Simulation summary

Crystal  Symmetry  System  observed  Theory  Remark  Result
Ga2TeSe  -  sheet, two layers, turned 180°, Se over Ga  -  HSEsol  doubtful  ionization energy 5.3 eV
hexagonal iron germanide  -  -  ordered moment = 1.67 μB (hexagonal, for Fe, 4.2 K)  PBEsol  -  density of states within about 0.4 eV of the Fermi level 0.869 states/eV per atom; spin polarisation near the Fermi level -54.08 %; largest spin moment on one atom 1.343 μB
GdErB3C2  Amm2, no. 38  1 + 1 superlattice  -  SevenNet-0 (machine-learned potential)  -  highest zone-centre vibration of the computed cell 1514 cm⁻¹
PtSiGe  P4/nmm  1 + 1 superlattice  -  PBEsol  -  energy of formation -0.4 eV/atom
Y2CuAgO4  P-6m2, no. 187  1 + 1 superlattice  -  HSE06+BSE  doubtful: the reference from which the result counts may be unsound  binding energy of the lowest direct exciton 0.723 eV
LuScSe4  P4/nmm  4 + 4 superlattice  -  PET-OMat-S (machine-learned potential)  -  volume 21 Å³/atom
PdAu2Se  Cmcm, no. 63  -  -  PBEsol  -  volume 18 Å³/atom
KNbO3  P4mm  -  volume = 12.98 Å³/atom (diffraction)  HSE06  -  volume 13 Å³/atom
Sc8FeRuCo2  P2_12_12, no. 18  2 + 2 superlattice  -  PBEsol  -  density of states within about 0.4 eV of the Fermi level 1.069 states/eV per atom
SnGeSi2C2  Pmm2  2 + 2 superlattice  -  LAK  -  density of states within about 0.4 eV of the Fermi level 0.154 states/eV per atom
Ca2Ga4SnGe  Cmmm, no. 65  -  -  r2SCAN  -  volume 21 Å³/atom
Ti2WAl2Ga  C2/m, no. 12  -  -  rMS-RPBEl  -  density of states within about 0.4 eV of the Fermi level 0.663 states/eV per atom
BaSrAg4Al2  Amm2  1 + 1 superlattice  -  PET-OMat-S (machine-learned potential)  -  volume 26 Å³/atom
BaLaNO  R3m  -  -  MACE-MPA-0+D3(BJ) (machine-learned potential)  -  volume 19 Å³/atom
beta-molybdenum digermanide  -  -  MoGe2 (Pnma): volume = 15.65 Å³/atom (diffraction)  PET-MAD-S 1.6 (machine-learned potential)  -  volume 15 Å³/atom
HfTi6In  P-6m2, no. 187  -  -  N12-SX  -  density of states within about 0.4 eV of the Fermi level 0.653 states/eV per atom